First-principles data

DyLu3Hg4 [Im-3m]
functional: DFT (PBEsol)
mean atomic volume: 23.5 Å³/atom

AgSi4As3 [P-43m]
functional: DFT (r2SCAN)
mean atomic volume: 22.2 Å³/atom

MoSi2N4 [R3m]
functional: DFT (r2SCAN)
mean atomic volume: 10.6 Å³/atom

Ca3In2Si3O12 [Ia-3d]
functional: DFT (r2SCAN)
mean atomic volume: 11.7 Å³/atom
measured: volume = 11.74 Å³/atom (diffraction)

Ta2NiAl3 [R-3m]
functional: DFT (r2SCAN)
mean atomic volume: 14.6 Å³/atom

KZnH2F [Pnma]
functional: DFT (r2SCAN)
mean atomic volume: 16.1 Å³/atom

AlBO3 [C2/c]
functional: DFT (r2SCAN)
mean atomic volume: 10.6 Å³/atom
measured: AlBO3 (R-3c): volume = 7.91 Å³/atom (diffraction)

La3RuN5 [Pnma]
functional: r2SCAN+rVV10
mean atomic volume: 16.0 Å³/atom